Simulation summary

| crystal | symmetry | system | functional | remark | result | measured |
|---|---|---|---|---|---|---|
| Au1 Sb1 Sn2 | R-3m | (0001) plane strained biaxially by +1% | PET-OMAD-S (machine-learned potential) | without LO-TO splitting | highest phonon wavenumber at q = 0 (without LO–TO splitting) 120 1/cm | - |
| 10H-SiC | P3m1 | (10-10) plane strained biaxially by -0.5% | r2SCAN meta-GGA | - | volume per atom 10.2 Å³ per atom | unstrained SiC (P3m1): volume 10.34 Å³/atom (diffraction) |
| Ag5 Cu1 Hf6 | Cmm2 | - | r2SCAN meta-GGA | without LO-TO splitting | highest phonon wavenumber at q = 0 (without LO–TO splitting) 169 1/cm | - |
| Hf2PbC | P63/mmc | -1.5% biaxial strain in the (0001) plane | PET-MAD-S 1.6 (machine-learned potential) | without LO-TO splitting | highest phonon wavenumber at q = 0 (without LO–TO splitting) 590 1/cm | - |